First-principles data

C14H16Cu2N8S4 in P-1, no. 2, under 1 GPa pressure by CHGNet 0.3.0+D3(BJ) (machine-learned potential) → volume 9.2 Å³/atom [measured: C14H16Cu2N8S4 (P-1) at ambient pressure: volume = 11.05 Å³/atom (100 K, diffraction)]
MgMnRu4Ga2 in Immm, no. 71 by r²SCAN → density of states within about 0.4 eV of the Fermi level 0.709 states/eV per atom, spin polarisation near the Fermi level 26.96 %, largest spin moment on one atom 3.105 μB
La2NiPtO6 in C2/m, no. 12, spin spiral with a rotation angle of 120° by HSE06 → magnetic moment 0.00 μB/atom
FeAg12In3 in P4/mmm, no. 123 by MACE-MPA-0 (machine-learned potential) → bulk modulus 76 GPa
rhombohedral sulfur in R-3, no. 148, (11-20) in-plane biaxial strain of -2.25% by HSE06+D3 (remark: doubtful: two programs disagree under rev-vdW-DF2) → lattice constant c 4.430 Å [measured: unstrained S (rhombohedral S6 (cyclo-S6), R-3): a = 10.766, c = 4.225 Å (single crystal, 183 K, X-ray diffraction)]
C4N5Se3 in P-1, no. 2, under 4.5 GPa pressure by vdW-DF3-opt2 → density of states within about 0.4 eV of the Fermi level 0.148 states/eV per atom
Cd3MnTe4 in R3m, no. 160 by SevenNet-l3i5 (machine-learned potential) → formation energy -0.38 eV/atom
ordered Hg0.2Zn0.8S0.2Se0.8 in R3m, no. 160 by r²SCAN → hole mass (harmonic mean over directions) 0.313 m_e
ordered Cd0.4Zn0.6Se0.6Te0.4 in R3m, no. 160, under 1 GPa pressure by MACE-MPA-0 (machine-learned potential) → volume 28.2 Å³/atom
CdScAlSe2Te2 in C2 by PET-MAD-S 1.6 (machine-learned potential) → lowest optical phonon at the zone centre (negative if imaginary) 46.62 cm⁻¹
Cu6Se in R-3m, no. 166 by SevenNet-0 (machine-learned potential) (remark: doubtful: it relaxed to a cell whose proportions differ from the given one's by over 8%) → volume 12.8 Å³/atom
NiMo5 in Cmmm, no. 65 by GAM → density of states within about 0.2 eV of the Fermi level 1.291 states/eV per atom
Sn2SeTe, sheet by PBEsol → electron affinity 3.53 eV
ordered Ga0.875Al0.125Te0.375Se0.625 in P3m1, no. 156, (0001) in-plane biaxial strain of +0.75% by rev-vdW-DF2 → calculated smallest direct gap 0.206 eV
Sn2TiO4 in P4_2/mbc, no. 135 by r²SCAN → lattice constant a 8.539 Å, lattice constant c 5.934 Å, density 5.362 g/cm³, mean distance to the nearest neighbour 2.014 Å, shortest distance from O to its first shell of neighbours 1.975 Å, longest distance from O to its first shell of neighbours 2.207 Å [measured: a = 8.492, c = 5.923 Å (X-ray diffraction)]
Sc6TeO12 in R-3, no. 148 by PBEsol → onset of strong absorption (10 per μm) 4.663 eV, reflectance at 589 nm 15.42 %, refractive index at 589 nm 2.293, extinction coefficient at 589 nm 0.000, refractive index at 193 nm 2.575
Sr4Ni3PtIn4 in Pm, no. 6 by optPBE-vdW → density of states within about 0.4 eV of the Fermi level 0.631 states/eV per atom
Sc3In5 in Cmmm, no. 65 by MACE-MPA-0 (machine-learned potential) → formation energy -0.36 eV/atom
MgSn2O3 in P4mm, no. 99 by M06-SX → calculated smallest direct gap 2.475 eV
hafnium germanate in Cmmm, no. 65, (100) in-plane biaxial strain of -2.4% by PBEsol → volume 10.6 Å³/atom [measured: unstrained HfGeO4 (I41/a): volume = 10.34 Å³/atom (diffraction)]
CaSnCl4 in C2/m, no. 12, (100) in-plane biaxial strain of +2.4% by r2SCAN+rVV10 → volume 28.9 Å³/atom
AuSn in Pm-3m, no. 221 by r²SCAN → density of states within about 0.2 eV of the Fermi level 0.409 states/eV per atom, energy relative to the P4/mmm structure -2.60 meV/atom
Li2CdSiS3Te in Cm by PET-MAD-S 1.6 (machine-learned potential) (remark: without LO-TO splitting) → highest zone-center phonon 506 cm-1
Zr5Si2C3 in R-3m, no. 166, lattice fixed to that of Zr5Ga2C3 by optB86b-vdW (remark: doubtful) → density of states within about 0.2 eV of the Fermi level 0.310 states/eV per atom
YTa3O9 in Pnma, no. 62, lattice fixed to that of LaTa3O9 by TASK → calculated band gap 3.73 eV
BaPbRhGe2 in I4mm, no. 107 by PBEsol → lowest optical phonon at the zone centre (negative if imaginary) 65.10 cm⁻¹
KAu2P in I-42d, no. 122 by PBEsol (remark: without LO-TO splitting) → highest zone-center phonon 470 cm-1
Al2B4As3PSb2 in Cm, no. 8, uniaxially strained by -3% along [010] by HSE06 → volume 17.4 Å³/atom
Co2Pt2Rh3 in R3m, no. 160, lattice fixed to that of Co2Pt2Cu3 by PBEsol → density of states within about 0.2 eV of the Fermi level 1.340 states/eV per atom, spin polarisation near the Fermi level -4.71 %, largest spin moment on one atom 1.654 μB
Na2AuCoO4 in Pm, no. 6, (100) in-plane biaxial strain of -2% by PBEsol → magnetic moment 0.00 μB/atom
Cs2USe4 in I4/mmm, no. 139 by PBEsol → bulk modulus 26 GPa
Rb2GeSe2O8 in R-3m, no. 166 by HSE06 → formation energy -1.08 eV/atom